Calculated properties

zinc-blende gallium(III) phosphide, (110) face, 7.7 Å thick | revPBE | ionization potential 5.21 eV [experiment: ionisation energy 6.01 eV ((110) face)]
Cd12 S9 Se2 Te1 [P31m] | r2SCAN | crystallographic density Dx 4.974 g/cc | mean distance to the closest neighbouring atom 2.568 Å | lattice constant a 7.328 Å | lattice constant c 13.81 Å | mean bond length at the Se site for 4-fold coordination 2.631 Å | mean bond length at the Te site for 4-fold coordination 2.777 Å
Na1 Sb1 [P21/c], neutral Na on the Sb site (NaSb) (site 2 of 2), 32-atom cell, Sb-rich growth conditions | PBEsol | E_form 1.10 eV
InGa2PAs2 [P3m1], (11-20) surface, 6.1 Å film | PBEsol | surface energy per unit area 0.65 J/m²
ZrGa2-type TiAl2 | AM05 (remark: doubtful: it includes the strain energy of another functional's geometry) | enthalpy of formation -0.43 eV per atom
Zr2CN [R-3m], (10-10) surface, 3.8 Å film | PBE | density of electronic states g(E) within roughly 0.2 eV on either side of the Fermi level 0.421 states/eV per atom
O4 Si1 W1 [I-4m2], Al-on-W substitution (AlW), site fraction 1/4 | PBE | lattice constant a 5.987 Å | lattice constant c 6.262 Å | average distance from the impurity site to the 4 nearest atoms 1.756 Å | atomic volume change ΔΩ/Ω0 6.387 %
Na2GeO3 (sodium germanate) [Cmc21] | PBEsol (remark: doubtful: it includes the strain energy of another functional's geometry) | enthalpy of formation -1.81 eV per atom
Ba2 O12 Pb1 Sn4 Sr1 [I4/mmm] | mBJ | effective mass of electrons 0.26 m₀
Cd2Zn2SiGeS8 [C2/m] | PET-MAD-S 1.6+D3(BJ) (machine-learned potential) | average volume per atom 19.5 Å³/atom
orthorhombic LaScO3 [Pnma], (001) surface, 11.3 Å film | WC | conduction band minimum below the vacuum level 1.83 eV
Co9 Cu1 [Amm2] | MACE-MPA-0 (machine-learned potential) | enthalpy of formation 0.04 eV per atom
BN (boron nitride), two-dimensional structure | RPBE | conduction band minimum below the vacuum level 1.17 eV
PtCoO2 [R-3m], (11-20) surface, 8.4 Å film | LDA | density of electronic states g(E) within roughly 0.2 eV on either side of the Fermi level 0.656 states/eV per atom | spin polarisation near the Fermi level -25.21 % | highest spin magnetic moment among all atomic sites 1.460 μB
ZrSiO4 (zirconium orthosilicate) [I41/amd], neutral O monovacancy (VO), cell size N_atoms = 36 | LDA | maximum host-atom displacement 0.237 Å
rutile hafnium dioxide [P42/mnm], (001) face, 8.1 Å thick | LDA | computed E_gap 3.21 eV [experiment: bulk HfO2 (monoclinic, P21/c): band gap 5.8 eV]
Au9 Hg1 Sn2 [C2], (100) face, 8.7 Å thick | PBE+D3(BJ) (remark: doubtful: it includes the strain energy of another functional's geometry) | surface energy per unit area 1.02 J/m²
WTa2 [Fmmm], (010) surface, 6.9 Å film | PBEsol | E_vac − EF 4.87 eV
ordered Mg0.25Cd0.25Zn0.5O [P3m1] | HSE06@PBE | computed E_gap 1.95 eV
In3Ga2AlP6 [P3m1], neutral Al-on-In antisite (site 3 of 3), 36-atom cell | PBE | computed gap between the highest occupied and lowest unoccupied levels 0.816 eV
ordered Ta0.25Nb0.75P [C2] | PET-MAD-S 1.6 (machine-learned potential) | bulk modulus 170 GPa
ordered Al0.75In0.25Sb0.5As0.5 [Cmm2] | revPBE | effective mass of electrons 0.07 m₀
Ga1 Lu1 O3 [R3c] | MACE-MPA-0 (machine-learned potential) | GH 66.75 GPa | Young's modulus (Voigt–Reuss–Hill average) 174.6 GPa | second-order elastic constant C11 285.3 GPa | second-order elastic constant C12 149.4 GPa | second-order elastic constant C13 89.07 GPa | second-order elastic constant C33 189.3 GPa
C3 Nb2 Ta2 [R3m] | r2SCAN | density of electronic states g(E) within roughly 0.2 eV on either side of the Fermi level 0.262 states/eV per atom